{"compound": "HfPtSi2", "space_group": "Pmn21", "method": "GGA-PBE", "formation energy [eV/atom]": -0.61}
{"compound": "Li4GeSiS6", "space_group": "Cm", "system": "(010) face, 5.9 Å film", "method": "GGA-PBEsol", "theoretical band gap [eV]": 2.38}
{"compound": "BN", "space_group": "P-6m2", "measured": "BN (F-43m): volume 5.91 Å³/atom (diffraction)", "method": "LDA", "volume [Å³/atom]": 8.7}
{"compound": "ilmenite-type LiTaO3", "system": "(11-20) face, 10.5 Å film", "method": "AM05", "surface energy [J/m2]": 1.09}
{"compound": "Fe2Mn", "space_group": "P-3m1", "system": "(0001) surface, 6.0 Å film", "method": "PW91", "remark": "not the ground state", "density of states within about 0.2 eV of the Fermi level [states/eV per atom]": 1.745, "largest spin moment on one atom [μB]": 0.000}
{"compound": "SnBiSbTe4", "space_group": "R3m", "system": "neutral antisite Te on the Bi sublattice (TeBi), 28-atom cell, from the pure elements", "method": "LDA", "remark": "doubtful: it includes the strain energy of another functional's geometry", "formation energy [eV]": 1.20}
{"compound": "Cu3Au-type VPt3", "measured": "VPt3 (phase not stated): ordered moment 1 μB (for V, 1.7 K, atomically ordered)", "method": "GGA-PBE", "density of states within about 0.4 eV of the Fermi level [states/eV per atom]": 1.048, "spin polarisation near the Fermi level [%]": 69.02, "largest spin moment on one atom [μB]": 1.458}
{"compound": "rock-salt ScN", "space_group": "Fm-3m", "system": "neutral Sc vacancy, 32-atom cell", "method": "GGA-PBEsol", "remark": "doubtful", "net spin moment of the cell [μB]": 1}
{"compound": "NbWMo2Se8", "space_group": "P-6m2", "system": "S substituting for Se (site 4 of 4), 1 in 24", "method": "r2SCAN+D3(BJ)", "lattice constant a [Å]": 3.333, "lattice constant c [Å]": 25.87, "mean distance from the doped site to its 3 nearest neighbours [Å]": 2.414, "change in volume per atom [%]": -0.519}
{"compound": "HgZnSeTe", "space_group": "P3m1", "system": "Sb at the Te position (SbTe), 1 in 9", "method": "LDA", "remark": "doubtful", "net spin moment of the cell [μB]": 0.001, "largest spin moment on one atom [μB]": 0.000}
{"compound": "Ti8C2SeS", "space_group": "C222", "method": "GGA-PBE", "volume [Å³/atom]": 16.1}
{"compound": "ordered Cd0.5Zn0.5S", "space_group": "P3m1", "system": "I at the S position (IS) (next to 1 Cd and 3 Zn), 25% I", "method": "GGA-PBEsol", "lattice constant a [Å]": 4.046, "lattice constant c [Å]": 7.142, "mean distance from the doped site to its 4 nearest neighbours [Å]": 2.891, "change in volume per atom [%]": 15.47}